Calculated properties

Task: estimate the HSE06 result for AgCuAl2O4 [P-6m2] (-1% biaxial strain in the (0001) plane).
Answer: calculated minimum direct energy gap 3.560 eV

Task: estimate the HSE06 result for tetragonal Cd3Zn2Te5 [#119].
Answer: calculated minimum direct energy gap 1.704 eV
Experimentally, Zn0.40Cd0.60Te (alloy, F-43m) has a band gap of 1.84 eV (film, 4.5 K, exciton photoluminescence plus binding energy).

Task: estimate the r2SCAN result for HfIr2Zn [Fm-3m].
Answer: room-temperature resistivity 8.7 μΩ-cm

Q: What does LDA give for triclinic gold(III) bromide [#2] (at 1.5 GPa)?
A: The volume is 25.4 Å^3/atom.
Experimentally, AuBr3 (P21/c) at ambient pressure has a volume of 30.66 Å³/atom (diffraction).

Q: What does SevenNet-0 (machine-learned potential) give for orthorhombic BeHgCdTe3 [#44] (remark: without LO-TO splitting)?
A: The highest Γ-point phonon frequency is 425 cm-1.

Task: estimate the PBEsol+D3(BJ) result for orthorhombic SrInAlTeSe3 [#39].
Answer: calculated minimum direct energy gap 1.499 eV

Q: What does r²SCAN+rVV10 give for orthorhombic TiCu2 [#63]?
A: The volume is 12.9 Å^3/atom.

Task: estimate the PET-OMat-S (machine-learned potential) result for In2Al2P3Sb [R3m] (+2% biaxial strain in the (11-20) plane, other dimensions held) (remark: without LO-TO splitting).
Answer: highest Γ-point phonon frequency 399 cm-1

Q: What does PBEsol give for Au3Si [I4/mcm]?
A: The DOS within ~0.2 eV of EF is 0.448 states/eV per atom.

Task: estimate the r2SCAN result for NaBrF2 [P63/mmc] (-0.5% uniaxial strain along [0001]).
Answer: volume 18.1 Å^3/atom

Task: estimate the PBEsol result for tetragonal Ga3P2Sb [#119] (+2.4% biaxial strain in the (001) plane).
Answer: softest optical mode frequency at q = 0 (negative if unstable) 63.15 cm-1, mean phonon thermal conductivity κph at a temperature of 300 K 20.72 W/(m K), κph(300 K) perpendicular to the c axis 24.23 W/(m K) and isotopically pure lattice thermal conductivity κ_pure at 300 K, averaged over x, y and z 21.37 W/(m K)

Task: estimate the HSE06 result for cubic Ni3Ag [#221].
Answer: DOS within ~0.2 eV of EF 0.627 states/eV per atom, spin polarization around the Fermi energy -63.03 %, C44 98.52 GPa and largest on-site spin moment 0.774 μB

Q: What does r2SCAN give for rhombohedral InB2AlSb4 [#160]?
A: The formation energy per atom is 0.28 eV/atom.

Task: estimate the PET-OMat-S (machine-learned potential) result for rhombohedral In2Al3P2Sb3 [#160].
Answer: Voigt–Reuss–Hill shear modulus 27.08 GPa, Hill-averaged Young's modulus 68.95 GPa, C11 88.56 GPa, C12 31.99 GPa, C13 27.64 GPa and C33 104.6 GPa

Task: estimate the PET-MAD-S 1.6 (machine-learned potential) result for tetragonal InGa3P2Sb2 [#115] (-1% biaxial strain in the (001) plane).
Answer: energy relative to the unstrained structure 1.459 meV atom⁻¹ and avg. in-plane stress (+ = tension) -0.914 GPa

Task: estimate the r2SCAN result for TaIrSi [F-43m] (-2.25% biaxial strain in the (001) plane).
Answer: softest optical mode frequency at q = 0 (negative if unstable) 203.4 cm-1, mean phonon thermal conductivity κph at a temperature of 300 K 48.03 W/(m K), κph(300 K) perpendicular to the c axis 48.42 W/(m K), phonon thermal conductivity along the c-axis at 300 K 47.25 W/(m K) and isotopically pure lattice thermal conductivity κ_pure at 300 K, averaged over x, y and z 48.71 W/(m K)

Task: estimate the rVV10 result for monoclinic Hf3S4Se2 [#8].
Answer: hole effective mass (harmonic mean over directions) 0.420 m_e, Voigt–Reuss–Hill shear modulus 24.26 GPa, Hill-averaged Young's modulus 59.98 GPa, maximum zone-centre vibrational frequency of the computational cell 307.5 cm-1 and ν (Hill average) 0.236

Q: What does r2SCAN give for triclinic SnHfSiGeO7 [#1] (-3.6% uniaxial strain along [001])?
A: The softest optical mode frequency at q = 0 (negative if unstable) is 69.17 cm-1, the relative permittivity εr (electronic contribution, averaged over directions) is 3.991 and the directionally averaged long-wavelength refractive index is 1.998.

Q: What does HSE06 give for trigonal SnZnTe2 [#156]?
A: The calculated energy band gap is 0.54 eV.

Q: What does RS-DDH give for SrAl2O4 [Pnma]?
A: The calculated energy band gap is 7.42 eV.
Experiment gives SrAl2O4 (P21) a band gap of 6.5 eV.

Task: estimate the PBEsol result for tetragonal CaIr2Ge2 [#139] (remark: without LO-TO splitting).
Answer: highest Γ-point phonon frequency 285 cm-1

Task: estimate the PBEsol result for tetragonal CuAgGaBO4 [#82].
Answer: DOS within ~0.2 eV of EF 0.515 states/eV per atom

Q: What does PBEsol give for hexagonal Ti4AgSiN2 [#187]?
A: The C33 is 306.6 GPa, the C44 is 74.42 GPa, the ν (Hill average) is 0.289, the polycrystalline longitudinal sound velocity is 7.022 km/s, the transverse elastic wave velocity in the polycrystal is 3.823 km/s and the Debye temperature derived from elastic moduli is 545.5 K.

Q: What does r2SCAN give for monoclinic Mg3Zn3S2Te3Se [#8]?
A: The Te–neighbour distance averaged over the 4 closest atoms is 2.715 Å and the Se–neighbour distance averaged over the 4 closest atoms is 2.525 Å.

Q: What does mBEEF give for AlB2-type MgB2 [P6/mmm] (-1.5% uniaxial strain along [11-20])?
A: The DOS within ~0.2 eV of EF is 0.214 states/eV per atom, the average Fermi velocity is 8.658 10⁵ m/s, the energy relative to the unstrained structure is 2.872 meV atom⁻¹ and the uniaxial stress σ (positive in tension) is -6.281 GPa.

Q: What does r2SCAN give for NbZrTa2Si2 [I4mm]?
A: The volume is 17.4 Å^3/atom.

Q: What does vdW-DF3-opt1 give for cubic YScAuAg [#216]?
A: The softest optical mode frequency at q = 0 (negative if unstable) is 58.83 cm-1.

Task: estimate the PBEsol result for hexagonal RbAgSe [#194].
Answer: Voigt–Reuss–Hill shear modulus 17.48 GPa, Hill-averaged Young's modulus 44.38 GPa, C11 80.41 GPa, C12 39.34 GPa, C13 13.17 GPa and C33 34.63 GPa

Q: What does SevenNet-l3i5 (machine-learned potential) give for rhombohedral Rb3TeO3F3 [#146]?
A: The volume is 20.0 Å^3/atom.

Task: estimate the PBEsol+SOC result for tetragonal MnW5Si2 [#115].
Answer: DOS within ~0.4 eV of EF 0.560 states/eV per atom and enthalpy of mixing ΔH_mix from the Pm-3n end members Mn3Si and W3Si 33.52 meV atom⁻¹

Q: What does TM give for monoclinic Rb4SeS5 [#8]?
A: The volume is 29.6 Å^3/atom.

Task: estimate the LDA result for Ag2In [C2/c].
Answer: DOS within ~0.2 eV of EF 0.296 states/eV per atom